We ran PBEsol on AuBiS$_{2}$ in P3m1 (remark: doubtful) and found that its lattice parameter a is 4.169 Å.
When 4H-Ag in P63/mmc (-0.75% uniaxial strain along [1-100]) is calculated with PBEsol, the lattice parameter a is 2.858 Å, the cell length c is 9.350 Å, the D$_{calc}$ is 10.78 g/cm3, the average nearest-neighbour interatomic distance is 2.858 Å, the shortest Ag–neighbor distance in the first coordination shell is 2.858 Å and the maximum first-shell bond length around silver is 2.881 Å. Measurements on unstrained Ag (P63/mmc) find a = 2.886, c = 10 Å (diffraction). Measurements on unstrained Ag (phase not stated) find a density of 10.5 g/cm³ (293 K, cubic).
When a 2D form of Bi$_{4}$S$_{3}$Te$_{3}$ is calculated with PBEsol, the lattice parameter a is 4.158 Å, the b-axis length is 7.182 Å, the average nearest-neighbour interatomic distance is 2.894 Å, the vertical distance between the top and bottom atoms is 7.272 Å, the shortest S–neighbor distance in the first coordination shell is 2.719 Å and the maximum first-shell bond length around sulfur is 3.189 Å.
When Ta$_{3}$NbC$_{4}$ in Cmmm (uniaxially strained by -2% along [010]) is calculated with PBE, the lattice parameter a is 6.354 Å, the b-axis length is 8.770 Å, the cell length c is 3.180 Å, the D$_{calc}$ is 12.81 g/cm3, the average nearest-neighbour interatomic distance is 2.191 Å and the shortest C–neighbor distance in the first coordination shell is 2.185 Å.
When alpha-quartz BeF$_{2}$ is calculated with PBEsol, the lattice parameter a is 4.744 Å, the cell length c is 5.196 Å, the D$_{calc}$ is 2.313 g/cm3, the average nearest-neighbour interatomic distance is 1.552 Å and the minimum nearest-neighbour distance for Be is 1.552 Å. In experiments on it, a = 4.733, c = 5.179 Å (α-quartz type). In experiments on BeF2 (amorphous), the density is 1.986 g/cm³ (298 K).
We ran PBE on TaNBr in Cmmm (at 4 GPa) and found that its lattice parameter a is 6.721 Å, its b-axis length is 9.593 Å, its cell length c is 3.159 Å, its D$_{calc}$ is 8.963 g/cm3, its average nearest-neighbour interatomic distance is 2.231 Å and its shortest Ta–neighbor distance in the first coordination shell is 2.011 Å.
When Ga$_{3}$AsP$_{2}$O$_{12}$ in C2 is calculated with r²SCAN, the lattice parameter a is 8.637 Å, the b-axis length is 4.893 Å, the cell length c is 11.21 Å, the D$_{calc}$ is 3.770 g/cm3, the average nearest-neighbour interatomic distance is 1.624 Å and the β (conventional cell) is 90.16 degrees.
We ran PBE on PrFe$_{4}$Ni$_{5}$Sn$_{2}$ in P4/mbm and found that its lattice parameter a is 8.385 Å and its cell length c is 4.892 Å.
When zinc-blende CdTe in F$\bar{4}$3m is calculated with LDA, the lattice parameter a is 6.423 Å, the D$_{calc}$ is 6.017 g/cm3 and the average nearest-neighbour interatomic distance is 2.781 Å. Experimentally, CdTe (F-43m) has a = 6.46 Å (diamond-like) and a density of 5.85 g/cm³ (polycrystal, hot-pressed).
We ran PBE on BaPbZr$_{2}$O$_{6}$ in P4/mmm and found that its lattice parameter a is 4.210 Å, its cell length c is 8.413 Å, its D$_{calc}$ is 6.938 g/cm3, its average nearest-neighbour interatomic distance is 2.273 Å, its shortest Pb–neighbor distance in the first coordination shell is 2.968 Å and its maximum first-shell bond length around lead is 2.977 Å.
When Hf$_{2}$TiNbN$_{4}$ in Cmmm (+0.5% biaxial strain parallel to (001)) is calculated with PBEsol, the lattice parameter a is 6.281 Å, the b-axis length is 8.846 Å, the cell length c is 3.090 Å, the D$_{calc}$ is 10.71 g/cm3, the average nearest-neighbour interatomic distance is 2.183 Å and the shortest N–neighbor distance in the first coordination shell is 2.160 Å.
When GdInOSe2 in P4/nmm is calculated with PBE+U, the lattice parameter a is 4.038 Å and the cell length c is 13.60 Å.